Computed values

| compound | space group | system | method | remark | result | experimental value |
|---|---|---|---|---|---|---|
| L12 MnPt3 | - | - | PW91 | - | density of electronic states g(E) within roughly 0.4 eV on either side of the Fermi level 0.816 states/eV per atom; spin polarisation in the vicinity of the Fermi level 28.60 %; largest on-site spin moment 3.835 μB | ordered moment 3.6 μB (for Mn, 77 K, neutron diffraction with magnetization) |
| CaF2-type cobalt disilicide | - | Co_Si (q = 0) center, 48-atom supercell | AM05 | - | density of electronic states g(E) within roughly 0.4 eV on either side of the Fermi level 0.437 states/eV per atom; spin polarisation in the vicinity of the Fermi level -1.95 %; M_tot per cell 1.172 μB; largest on-site spin moment 0.853 μB | - |
| In2PSb | P3m1 | under +0.5% of biaxial strain in the (0001) plane | r²SCAN | - | density of electronic states g(E) within roughly 0.4 eV on either side of the Fermi level 0.034 states/eV per atom | - |
| Zr3C2 | R-3c | neutral C interstitial, 30-atom cell | GGA-PBEsol | - | density of electronic states g(E) within roughly 0.4 eV on either side of the Fermi level 0.504 states/eV per atom | - |
| S3TeZr2 | P3m1 | V_Te (q = 0) center, 24-atom supercell | optB88-vdW | doubtful | density of electronic states g(E) within roughly 0.4 eV on either side of the Fermi level 0.373 states/eV per atom | - |
| gray tin (elemental tin) | - | O_i (q = 0) center, 32-atom supercell | LDA | - | density of electronic states g(E) within roughly 0.4 eV on either side of the Fermi level 0.081 states/eV per atom | - |
| Mo3S8Ta | P-6m2 | - | rev-vdW-DF2 | - | density of electronic states g(E) within roughly 0.4 eV on either side of the Fermi level 0.171 states/eV per atom | - |
| GePbSi | Cm | - | rSCAN | - | density of electronic states g(E) within roughly 0.4 eV on either side of the Fermi level 0.089 states/eV per atom | - |